DFT results

Formula	Space group	Case	Method	Result	measured
trigonal Ta3RhBe8	P3m1, trigonal	-	r2SCAN meta-GGA	CIELAB lightness 79; CIELAB red-green coordinate a* 0.00; color parameter b* 2; CIELAB chroma 2	-
orthorhombic ScPd2	Pnma, orthorhombic	-	r2SCAN meta-GGA	N_3d(EF) of Sc in states/(eV·Sc atom) 0.51; N_4d(EF) of Pd in states/(eV·Pd atom) 0.13	-
monoclinic CaMg9Au3	C2/m, monoclinic	-	r2SCAN meta-GGA	C44 45.8 GPa; C55 18.8 GPa; C66 23.8 GPa; C15 -3.3 GPa; C25 5.5 GPa; C35 3.5 GPa	-
tetragonal LaPtAuCd2	I4mm, tetragonal	-	r2SCAN meta-GGA	intensity reflection coefficient at 450 nm 39 %; intensity reflection coefficient at 550 nm 55 %; intensity reflection coefficient at 633 nm 52 %; intensity reflection coefficient at 650 nm 55 %	-
rhombohedral Cu2NiCr3Se8	R-3m, rhombohedral	-	r2SCAN meta-GGA	Cu 3d PDOS per atom integrated over occupied states 9.6; occupied Cu 3d band center relative to the Fermi level -2.39 eV; Ni 3d PDOS per atom integrated over occupied states 8.6; occupied Ni 3d band center relative to the Fermi level -2.51 eV; Cr 3d PDOS per atom integrated over occupied states 4.8; occupied Cr 3d band center relative to the Fermi level -2.16 eV	-
rhombohedral La6RuRh2Pd	R3, rhombohedral	-	r2SCAN meta-GGA	shear elastic modulus 15.7 GPa; E 42.4 GPa; Poisson's ratio 0.35; mass per unit volume 6.96 g/cm3; bulk modulus −V(∂P/∂V) 46.7 GPa; universal anisotropy 0.19	-
rhombohedral TlYS2	R-3m, rhombohedral	-	HSE06 hybrid DFT	computed minimum direct energy gap 3.26 eV; computed band gap with SOC 1.92 eV; computed Eg^dir (with SOC) 3.13 eV	-
orthorhombic V5In	Cmmm, orthorhombic	-	r2SCAN meta-GGA	maximum sphere-projected spin moment 1.66 μ_B	-
trigonal Rb3YbV2O8	P-3m1, trigonal	-	r2SCAN meta-GGA	EFG tensor eigenvalue Vzz for V -1.65 ×10²¹ V/m²; ηQ(V) 0.00; magnitude of CQ(V) 2.07 MHz; V NQR frequency ν_NQR (highest line) 0.444 MHz	-
cubic La12Ni6Bi	Im-3, cubic	-	r2SCAN meta-GGA	mean La Bader volume 29.0 Å³; mean Ni Bader volume 23.3 Å³; mean Bi Bader volume 49.1 Å³	-
hexagonal Mn4CuAlC2	P-6m2, hexagonal	-	r2SCAN meta-GGA	maximum sphere-projected spin moment 2.61 μ_B; energy by which the best altermagnetic configuration is favored over the best non-altermagnetic one -7.9 meV per magnetic atom	-
monoclinic CsC6HO4Cl2·2H2O	P21/c, monoclinic	-	r2SCAN+rVV10	C11 55.8 GPa; C12 10.4 GPa; C13 23.3 GPa; C22 20.0 GPa; C23 9.4 GPa; C33 48.5 GPa	-
orthorhombic Sc2Ru3Al	Cmmm, orthorhombic	-	r2SCAN meta-GGA	C11 254 GPa; C12 134 GPa; C13 121 GPa; C22 250 GPa; C23 125 GPa; C33 252 GPa	-
monoclinic TiRhSn	Cm, monoclinic	Mössbauer signal from 119Sn nuclei	r2SCAN meta-GGA	site-averaged isomer shift δIS (CaSnO3 or SnO2 reference) 1.61 mm/s	-
triclinic NaFe4Mo5O20	P-1, triclinic	-	r2SCAN+U	mean atomic volume 14 A^3/atom	volume 14.16 Å³/atom (293 K, diffraction)
quaternary Heusler MnFeNiGa	F-43m	-	r2SCAN meta-GGA	N(EF) 0.46 per eV per atom	-
triclinic C15H13ClO4	P-1, triclinic	-	r2SCAN+rVV10	computed minimum direct energy gap 2.78 eV	-
Y2Au4InAl3	P-4m2	-	r2SCAN meta-GGA	ρλ along the worst axis 15.1 ×10⁻¹⁶ Ω m²	-
monoclinic C4H11NO2	P21/c, monoclinic	-	r2SCAN+rVV10	formation enthalpy -0.4 eV atom⁻¹	-
tetragonal Sr2MnO3Cl	P4/nmm, tetragonal	-	r2SCAN+U	average partial charge on strontium by Bader partitioning 1.59 e; average partial charge on manganese by Bader partitioning 1.74 e; average partial charge on oxygen by Bader partitioning -1.37 e; average partial charge on chlorine by Bader partitioning -0.82 e	-
hexagonal ScRh3	P63/mmc, hexagonal	-	r2SCAN meta-GGA	Sc 3d PDOS per atom integrated over occupied states 1.8; occupied Sc 3d band center relative to the Fermi level -2.43 eV; Rh 4d PDOS per atom integrated over occupied states 8.3; occupied Rh 4d band center relative to the Fermi level -2.54 eV	-
orthorhombic ZrTaC	Pmmn, orthorhombic	-	r2SCAN meta-GGA	Zr 4d PDOS per atom integrated over occupied states 3.0; occupied Zr 4d band center relative to the Fermi level -1.95 eV; Ta 5d PDOS per atom integrated over occupied states 3.8; occupied Ta 5d band center relative to the Fermi level -3.34 eV; C 2p PDOS per atom integrated over occupied states 3.3; occupied C 2p band center relative to the Fermi level -4.40 eV	-
cubic LiRa2AmO6	Fm-3m, cubic	-	r2SCAN meta-GGA	abs(m_spin) on Am (SOC) 0.24 μ_B	-
rhombohedral La2GeTe	R3m, rhombohedral	-	r2SCAN+rVV10	formation energy relative to the convex hull 70 meV/atom; atomisation energy per atom 5.18 eV atom⁻¹; mass per unit volume 6.04 g/cm3; formation energy per atom including spin-orbit coupling -1.423 eV atom⁻¹	-